First-principles data

GFN1-xTB (tight binding) predicts that wurtzite gallium arsenide has a V/N of 24.1 Å³ per atom. Measurements on GaAs (F-43m) find a volume of 22.59 Å³/atom (diffraction). PET-OMAD-S (machine-learned potential) predicts that Sc2AlGaO6 (space group R3) (+1.2% biaxial strain in the (0001) plane) has a V/N of 10.3 Å³ per atom. r²SCAN predicts that WMoC₂ (space group Pmm2) has a V/N of 10.4 Å³ per atom. GGA-PBE predicts that InAlN₂ (space group P3m1) (under uniaxial strain of +2% in the [0001] direction) has a V/N of 13.4 Å³ per atom. GGA-PBE predicts that Ni₆BSn₂ (space group P6̄2m) has a V/N of 12.7 Å³ per atom. GGA-PBEsol predicts that PbSi7C8 (space group P3m1) (at 20 GPa) has a V/N of 10.3 Å³ per atom. GGA-PBEsol predicts that spinel Y₂CdSe₄ (space group Fd3̄m) has a V/N of 28.0 Å³ per atom. GGA-PBEsol gives InAlPSb (space group P3m1) a V/N of 27.2 Å³ per atom. GGA-PBE predicts that Cu2O (space group Pn-3m) (+1% biaxial strain in the (111) plane) has a V/N of 13.3 Å³ per atom. In the lab, unstrained Cu2O (Pn-3m) shows a volume of 12.97 Å³/atom (diffraction). GGA-PBE predicts that PtNiSi₄ (space group R3̄m) has a V/N of 15.2 Å³ per atom. GGA-PBE gives TaIr₃O₈ (space group Cmmm) (under uniaxial strain of -0.75% in the [001] direction) a V/N of 11.3 Å³ per atom. GGA-PBE gives Bi₅Sb₃ (space group R3m) (under uniaxial strain of -1.6% in the [112̄0] direction) a V/N of 35.0 Å³ per atom. GGA-PBEsol gives Sn₂GeTe₃ (space group P3̄m1) (under uniaxial strain of +2% in the [0001] direction) a V/N of 29.4 Å³ per atom. LDA predicts that chalcopyrite AgGaS2 (space group I-42d) has a V/N of 20.5 Å³ per atom. When AgGaS2 (I-42d) is measured, the volume is 21.30 Å³/atom (diffraction). GGA-PBE predicts that BaHfNCl (space group R3m) has a V/N of 20.4 Å³ per atom. PBE+D3(BJ) predicts that HfTaSSe3 (space group P3m1) has a V/N of 21.9 Å³ per atom. PET-OMat-S (machine-learned potential) predicts that SnSi₂ (space group Fm3̄m) has a V/N of 23.9 Å³ per atom. SevenNet-0 (machine-learned potential) predicts that Pt4GeSi (space group P-6m2) (remark: doubtful: it relaxed to a cell whose proportions differ from the given one's by over 8%) has a V/N of 15.3 Å³ per atom. GGA-PBEsol gives cubic perovskite lead zirconate a V/N of 14.1 Å³ per atom. Measurements on PbZrO3 (Pbam) find a volume of 14.25 Å³/atom (300 K, diffraction). PET-OMAD-S (machine-learned potential) gives BaSrHf2O6 (space group P4/mmm) (-0.8% biaxial strain in the (110) plane) a V/N of 13.9 Å³ per atom. GGA-PBEsol gives HfWO₅ (space group Pmn2₁) (under uniaxial strain of -1.5% in the [100] direction) a V/N of 14.0 Å³ per atom. GGA-PBEsol predicts that GaAl₂P₃ (space group P3m1) has a V/N of 20.3 Å³ per atom. PET-MAD-S 1.6 (machine-learned potential) gives Sn2Pb3Si3 (space group R3m) (+1% biaxial strain in the (0001) plane) a V/N of 31.9 Å³ per atom. r²SCAN gives Cd₃Mg₃S₅Se (space group P3m1) a V/N of 24.6 Å³ per atom. GGA-PBEsol predicts that CoNiSi₄ (space group R3̄m) (under uniaxial strain of +1.5% in the [0001] direction) has a V/N of 12.8 Å³ per atom. MACE-MPA-0+D3(BJ) (machine-learned potential) gives CPb₂O₆ (space group C2) a V/N of 12.2 Å³ per atom. r²SCAN gives SnSi₂C₃ (space group P6₃mc) a V/N of 12.2 Å³ per atom. SevenNet-0 (machine-learned potential) predicts that Cs4AsF (space group R-3m) (remark: doubtful: it relaxed to a cell whose proportions differ from the given one's by over 8%) has a V/N of 39.5 Å³ per atom. PET-OMat-S (machine-learned potential) gives Mn2NiCdSb2 (space group R3m) a V/N of 21.2 Å³ per atom. r²SCAN gives Sn (tin) (space group Pm3̄m) a V/N of 28.6 Å³ per atom. Measurements on Sn (I41/amd) find a volume of 27.06 Å³/atom (298 K, diffraction). GGA-PBE gives Ti₂NbRu₄Al (space group R3̄m) (ε_biax = +1.6% in the (112̄0) plane) a V/N of 15.0 Å³ per atom. r²SCAN gives C15 ZrV₂ (ε_biax = +1.2% in the (001) plane) a V/N of 16.5 Å³ per atom. Experimentally, unstrained ZrV2 (Fd-3m) has a volume of 17.23 Å³/atom (diffraction).